First-principles data

crystal & space group & case & method & remark & result & experiment \\
\hline
Mn3Sn & P63/mmc, no. 194 & (0001) surface plane, 8.6 Å thick layer & PET-OMat-S (machine-learned potential) & - & γ_surf 1.3 J/m² & - \\
3R-MoSSe & - & isolated sheet, thickness of 2 layers & hybrid DFT (HSE06) & - & calculated smallest direct gap 1.527 eV & - \\
SiGe & C2/c & (001) surface, 8.3 Å film, hydrogen-capped & HSE06@PBE & - & calculated smallest direct gap 2.069 eV & - \\
ordered Ta0.6Nb0.4C & R-3m, no. 166 & B(C) center (next to 6 Nb), 20% B doping & DFT-LDA & - & density of states within about 0.4 eV of the Fermi energy 0.329 states/eV per atom & - \\
CaGe2Pd2 & I4/mmm, no. 139 & Sn(Ge) center, 1-in-10 replacement & DFT-LDA & doubtful: it includes the strain energy of another functional's geometry & substitution energy E_sub 0.3 eV & - \\
Br2Pb & P63mc, no. 186 & isolated sheet, thickness of 2 layers & DFT-LDA & - & VBM depth below vacuum 7.2 eV & - \\
CNTi4 & I-4m2, no. 119 & - & PET-OMAD-S (machine-learned potential) & - & enthalpy of formation -1.1 eV per atom & - \\
orthorhombic CuO2Sr & - & (001) surface plane, 8.0 Å thick layer & DFT (PBE) & - & CBM depth below vacuum 3.3 eV & - \\
ordered Ge1.5Si1.5N4 & R-3m, no. 166 & O(N) center (next to 3 Ge and 1 Si), 1-in-16 replacement & DFT (PBE) & - & lattice constant a 5.710 angstrom; lattice constant c 14.01 angstrom; average of the 4 shortest interatomic distances from the doping site 2.025 angstrom; per-atom volume change ΔV/V0 1.011 % & - \\
Al8Co4Ni2PtRh & I4/mmm, no. 139 & - & LDA (VWN) & doubtful: it includes the strain energy of another functional's geometry & excess enthalpy over a mechanical mixture of P4/mmm RhCo2NiAl4 and P4/mmm PtCo2NiAl4 0.910 meV/atom & - \\
ordered Hf0.5Ti0.5Ge & Amm2, no. 38 & (010) surface plane, 5.7 Å thick layer & AM05 & - & density of states within about 0.2 eV of the Fermi energy 0.851 states/eV per atom & - \\
IrTe2 & P-3m1, no. 164 & isolated sheet, thickness of 2 layers & PBE+D3(BJ) & - & density of states within about 0.2 eV of the Fermi energy 0.678 states/eV per atom & - \\
NbP & P-6m2, no. 187 & (11-20) surface plane, 9.9 Å thick layer & DFT (PBEsol) & - & WF 4.1 eV & - \\
InSb & Cmcm, no. 63 & Cd(In) center (next to 6 Sb), 1-in-12 replacement & r2SCAN+SOC & - & density of states within about 0.4 eV of the Fermi energy 0.365 states/eV per atom & - \\
stishovite (O2Si) & P42/mnm, no. 136 & H(i)^0 center, periodic cell with 24 atoms & mBJ & - & calculated maximum bandgap in the neighbourhood of the Fermi energy 6.923 eV; calculated energy separation between the highest filled and lowest empty states 0.000 eV & undoped O2Si (P42/mnm): optical gap 8.75 eV (single crystal, 290 K, optical absorption threshold) \\
GeSbScTe4 & - & Te(Sc)^0 center in a sheet, 28-atom simulation cell, with respect to the elemental phases & DFT (PBEsol) & doubtful & defect formation energy 2.7 eV & - \\
RbAg4In6 & P-6m2 & Hg substituting for Ag (9-fold site), 25% Hg & DFT (r2SCAN) & - & density of states within about 0.4 eV of the Fermi energy 0.331 states/eV per atom & - \\
AsCe2N & - & thin film exposing the (11-20) face, film thickness ~8 Å, plane indexed on the ordered lattice, La replacing the outermost Ce atoms & DFT (r2SCAN) & doubtful & WF 2.3 eV & - \\
HfO4Si & P2, no. 3 & - & DFT (PBE) & doubtful: it includes the strain energy of another functional's geometry & enthalpy of formation -2.9 eV per atom & HfO4Si (I41/amd): formation enthalpy -2050 kJ/mol (powder, 298 K, drop solution calorimetry) \\
cassiterite (O2Sn) & - & (100) surface plane, 12.1 Å thick layer & HSE06@PBE & - & VBM depth below vacuum 9.3 eV & O2Sn (P42/mnm): ionisation energy 8.6 eV \\
rock-salt ClNa & Fm-3m, no. 225 & (110) surface plane, 4.0 Å thick layer & HSE06@PBE & - & calculated energy gap 5.8 eV & bulk ClNa (Fm-3m): band gap 8.5 eV \\
SeTeW & P63mc, no. 186 & isolated sheet, 1 layer thick & hybrid DFT (HSE06) & doubtful & CBM depth below vacuum 3.0 eV & - \\
Ba2ScTaO6 & P4/mmm & neutral Ba vacancy, 30-atom cell & DFT (PBEsol) & doubtful & total spin moment ms of the cell 2 μB; largest atomic spin magnetic moment 0.265 μB & - \\
CsTiI2Cl & P4/mmm & - & DFT (PBEsol) & - & density 4.729 g cm⁻³; mean distance to the closest neighbouring atom 2.896 angstrom; lattice constant a 5.828 angstrom; lattice constant c 4.859 angstrom; mean nearest-neighbour (NN) distance of chlorine for a coordination number of 2 2.429 angstrom; mean nearest-neighbour (NN) distance of iodine for a coordination number of 2 2.914 angstrom & - \\